{"formula": "Th2Rb7PSe10", "sg": "Cm", "xc": "r²SCAN+rVV10", "net magnetization [Bohr magnetons per atom]": 0.0}
{"formula": "Cu2ThP2", "sg": "P-3m1", "xc": "LAK", "calculated band gap [eV]": 0.6}
{"formula": "AlMg2Y2LiB12", "sg": "Pmm2", "xc": "r²SCAN", "highest zone-centre vibrational wavenumber excluding the longitudinal-optical (LO) shift [cm⁻¹]": 867}
{"formula": "zinc tin phosphide (ZnSnP2)", "sg": "Pmc21", "xc": "G0W0 from r²SCAN (with r²SCAN's spin-orbit coupling added)", "calculated minimum direct band gap (G0W0+SOC) [eV]": 1.46, "calculated minimum direct gap minus fundamental gap from G0W0 with spin-orbit coupling [eV]": 0.00}
{"formula": "CaTaN2", "sg": "R-3m", "xc": "PBEsol", "mass density [g cm⁻³]": 8.77, "energy relative to competing phases [meV atom⁻¹]": -46, "N(EF) [per eV per atom]": 0.30}
{"formula": "magnesium tungstate (MgWO4)", "sg": "P-1", "xc": "r²SCAN+U", "static dielectric constant ε0": 14, "experiment": "MgWO4 (P2/c): static permittivity 18 (298 K, eps22 component, 5-500 kHz)"}
{"formula": "ordered GaSb0.25As0.75", "sg": "P-43m", "xc": "G0W0 from r²SCAN, with spin-orbit coupling where it matters, averaged at 300 K, over all directions", "average hole effective mass (G0W0) [m0]": 0.34}
{"formula": "Fe4ThSb12", "sg": "Im-3", "xc": "PBEsol", "ΔHf [eV per atom]": -0.3}
{"formula": "Ni2InAs", "sg": "Pmmn", "xc": "r²SCAN", "V/N [A^3/atom]": 15}
{"formula": "Cs2Rb3KTa2O8", "sg": "R3", "xc": "r²SCAN", "calculated band gap [eV]": 4.1}
{"formula": "Pt7NiSi4", "sg": "P-43m", "xc": "a learned potential, harmonic, on a structure that the potential relaxed and DFT didn't", "lowest zone-center optical phonon frequency (MLIP, imaginary shown as negative) [cm⁻¹]": 92, "ω_max(Γ) (MLIP, no LO-TO splitting) [cm⁻¹]": 428, "minimum phonon frequency over cell-doubling q-points with a machine-learned interatomic potential (negative values denote imaginary frequencies) [cm⁻¹]": 58, "largest imaginary phonon frequency from a machine-learning potential (given as negative, 0 if none) [cm⁻¹]": 0, "phonon ω_max (MLIP) [cm⁻¹]": 428, "average vibrational frequency calculated with a machine-learned force field [cm⁻¹]": 204}
{"formula": "In5LiS8", "sg": "F-43m", "xc": "HSE06", "ΔHf [eV per atom]": -0.8}
{"formula": "BiAl2Sb", "sg": "R3m", "case": "temperature: 300", "xc": "Boltzmann equation in r²SCAN+rVV10", "directionally averaged lattice thermal conductivity κL at 300 K from the r2SCAN phonon BTE [W m⁻¹ K⁻¹]": 24.05, "lowest directional κL at 300 K (r2SCAN, phonon BTE) [W m⁻¹ K⁻¹]": 18.39, "ratio of κL in the most conductive direction to that in the least conductive at 300 K (Boltzmann transport, r²SCAN)": 1.46, "mean phonon Γ/ω (r2SCAN+vdW, 300 K) [%]": 0.3, "off-diagonal share of the lattice thermal conductivity at 300 K from r2SCAN Boltzmann transport [%]": 0.16}
{"formula": "potassium tetrasilicate (K2Si4O9)", "sg": "C2/m", "xc": "r²SCAN", "net magnetization [Bohr magnetons per atom]": 0.0}
{"formula": "Al7MgCu24S32", "sg": "P-43m", "xc": "r²SCAN", "net magnetization [Bohr magnetons per atom]": 0.0}
{"formula": "ordered Mg0.25Cd0.75(2 1 1) surface", "sg": "Pm-3m", "xc": "r²SCAN", "work function Φ [eV]": 3.9}
{"formula": "PbSn3O8", "sg": "R-3", "case": "(0001) surface", "xc": "r²SCAN+rVV10", "γ_surf [J/m2]": 1.5}
{"formula": "Ge4O3S5", "sg": "P2", "xc": "r²SCAN", "bulk modulus [GPa]": 28}
{"formula": "MgSnN2", "sg": "P21/c", "xc": "HSE06", "calculated band gap [eV]": 2.2, "experiment": "MgSnN2 (alloy, Fm-3m): band gap 2.3 eV"}
{"formula": "I-copper tungsten selenide", "xc": "r²SCAN", "shear elastic modulus [GPa]": 14, "E [GPa]": 35}
{"formula": "AlMnSi", "sg": "I4mm", "case": "temperature: 300, grain: 20, mass of: Al, mass: 69.7", "xc": "Boltzmann equation in r²SCAN, with Al's mass set to 69.7", "mean phonon thermal conductivity κph for 20 nm grains at 300 K from the Boltzmann transport equation with r2SCAN force constants and an altered mass for one atomic species [W m⁻¹ K⁻¹]": 7.62}
{"formula": "Al3FeO6", "sg": "R3", "case": "temperature: 300", "xc": "Boltzmann equation in r²SCAN+U", "remark": "without scattering by spins", "average lattice thermal conductivity at 300 K (r2SCAN+U) [W m⁻¹ K⁻¹]": 18.5, "r2SCAN+U BTE phonon thermal conductivity κph in the direction of poorest heat conduction at 300 K [W m⁻¹ K⁻¹]": 18.26, "lattice thermal conductivity anisotropy κ_max/κ_min at 300 K (r2SCAN+U, BTE)": 1.04}
{"formula": "HfZr5N6", "sg": "C2/m", "xc": "anisotropic Eliashberg theory in r²SCAN", "Tc within anisotropic Migdal-Eliashberg theory at the r2SCAN level [K]": 13.1}
{"formula": "GaZnLaSrSbAsO2", "sg": "R3m", "xc": "r²SCAN+rVV10", "ΔHf [eV per atom]": -1.8}
{"formula": "CuLiO2", "sg": "Fd-3m", "xc": "r²SCAN+U", "V/N [A^3/atom]": 9}
{"formula": "silver bismuth selenide (AgBiSe2)", "sg": "Fd-3m", "xc": "r²SCAN+rVV10", "bulk modulus [GPa]": 66}
{"formula": "TaAlMg2N4", "sg": "Pmn21", "xc": "r²SCAN, for one domain at 0 K", "magnitude of d33 along [001] [pC/N]": 15.3}
{"formula": "NiAs-type nickel antimonide", "xc": "r²SCAN", "V/N [A^3/atom]": 17, "experiment": "volume 17.28 Å³/atom (diffraction)"}
{"formula": "Ba2KSiO4F", "sg": "I4/mcm", "xc": "r²SCAN", "mass density [g cm⁻³]": 4.71, "energy relative to competing phases [meV atom⁻¹]": 44, "energy of cohesion [eV per atom]": 5.55}
{"formula": "Pb2SnC6N3H24I7Br2", "sg": "P1", "xc": "HSE06 with spin-orbit coupling", "HSE06+SOC band gap [eV]": 1.28, "HSE06 spin splitting at the valence band maximum [meV]": 30, "VBM k-linear spin-splitting strength (HSE06+SOC) [eV Å]": 0.78, "Rashba contribution to the spin texture at the valence band edge (HSE06) [%]": 60, "uniaxial share of the spin texture around the valence band maximum, calculated with HSE06 [%]": 85, "overall single-axis fraction of the VBM spin texture (HSE06) [%]": 85}
{"formula": "Sn2PbGeTe4", "sg": "Cm", "xc": "Boltzmann equation in r²SCAN+rVV10", "off-diagonal share of the lattice thermal conductivity at 300 K from r2SCAN Boltzmann transport [%]": 26.12, "ratio of κL in the most conductive direction to that in the least conductive at 300 K (Boltzmann transport, r²SCAN)": 1.64, "lowest directional κL at 300 K (r2SCAN, phonon BTE) [W m⁻¹ K⁻¹]": 0.63, "⟨Γ/ω⟩ (phonon BTE, r2SCAN, 300 K) [%]": 4.57, "directionally averaged lattice thermal conductivity κL at 300 K from the r2SCAN phonon BTE [W m⁻¹ K⁻¹]": 0.85}
{"formula": "Ac3Os", "sg": "Fddd", "xc": "r²SCAN", "highest magnetic moment on any atom [μ_B]": 0.02, "magnetization [T]": 0.02, "modulus of the electron spin polarization P(EF) [%]": 4}